DFT results

CaCdPH (R-3m) | SOGGA11 | calculated smallest direct gap 1.576 eV
Si1 Ta2 (I4/mcm), +1.2% uniaxial strain along [100] | HISS | volume 15.9 Å³ per atom
Ba2 O5 Rb1 Ta1 (Immm) | PET-OMat-S (machine-learned potential) | volume 18.4 Å³ per atom
NiAs-type BaO, -3% biaxial strain in the (11-20) plane | HSE06 | lattice constant a 3.725 Å | lattice constant c 6.397 Å | density 6.438 g/cm³ | mean distance to the nearest neighbour 2.655 Å | shortest distance from O to its first shell of neighbours 2.655 Å | longest distance from O to its first shell of neighbours 2.732 Å [observed: unstrained BaO (halite, Fm-3m): density = 6.09 g/cm³ (calculated from molar volume)]
Al1 Ga3 Ge2 Rb4 Si2 (Imm2), +2.4% uniaxial strain along [001] | r2SCAN | calculated smallest direct gap 0.291 eV
Al5 Bi3 Se3 (Pmm2) | r2SCAN | calculated band gap 0.33 eV
Nb2 Pt3 (Immm) | PBEsol+DMFT | largest lasting moment of a d shell in the paramagnet 0.079 μB | largest instantaneous moment of a d shell 1.721 μB | mass enhancement of the quasiparticles 1.072
ordered InSe0.75S0.25 (R3m), at 1.5 GPa | HSE06+D3(BJ) | calculated smallest direct gap 1.301 eV
CuO (P42/mmc) | vdW-DF3-opt2 | lowest optical phonon at the zone centre (negative if imaginary) 171.9 cm⁻¹
Al1 Ba2 Co1 (R3m), on the lattice of Ba2CoGa | PBEsol | calculated band gap 0.00 eV
kotulskite (PdTe) (P63/mmc), -2.25% uniaxial strain along [0001] | HISS (remark: without LO-TO splitting) | highest zone-center phonon frequency 205 cm⁻¹
CdThF6 (Fm-3m), on the lattice of CaThF6 | HSE06 | calculated smallest direct gap 8.173 eV
cubic perovskite CsMgCl3 | BEEF-vdW | mean electron effective mass 0.37 electron masses
C1 Nb1 W1 (P3m1) | PBEsol | elastic constant C13 179.4 GPa | elastic constant C33 511.8 GPa | elastic constant C44 145.1 GPa | Drude plasma energy (mean over directions) 5.659 eV | Drude plasma energy (in the basal plane) 5.446 eV | Drude plasma energy (along c) 6.064 eV
CaNi4GeP2 (P4/mmm) | PBEsol | elastic constant C33 230.8 GPa | elastic constant C44 78.40 GPa | Poisson's ratio (Hill average) 0.320 | longitudinal speed of sound in a polycrystal 5.965 km/s | transverse speed of sound in a polycrystal 3.068 km/s | elastic Debye temperature 429.2 K
Cd2 Mg1 O4 Zn1 (Imma) | GW (G₀W₀@HSE06) | calculated smallest direct gap 2.187 eV
Ru5Ni (P-6m2) | r2SCAN-L | volume 13.4 Å³ per atom
Ag1 Cl1 (P63/mmc) | HISS | volume 21.7 Å³ per atom [observed: Ag1 Cl1 (Fm-3m): volume = 21.33 Å³/atom (diffraction)]
Bi2 S1 Sb2 Se1 Te4 (Cm), -1% uniaxial strain along [001] | HSE06+D3(BJ) | calculated band gap 0.84 eV
Rb1 S2 Y1 (R-3m) | PET-OMAD-S (machine-learned potential) (remark: without LO-TO splitting) | highest zone-center phonon frequency 265 cm⁻¹
LaRhAsF (P4/nmm) | PET-MAD-S 1.6 (machine-learned potential) (remark: without LO-TO splitting) | highest zone-center phonon frequency 250 cm⁻¹
ordered GeS0.4Se0.6 (R-3m) | HISS (remark: doubtful) | mean electron effective mass 0.12 electron masses
Mn2C (I4/mcm) | PBEsol (remark: without LO-TO splitting) | highest zone-center phonon frequency 506 cm⁻¹
ordered InP0.8Sb0.2 (Cm) | PBEsol | volume 27.0 Å³ per atom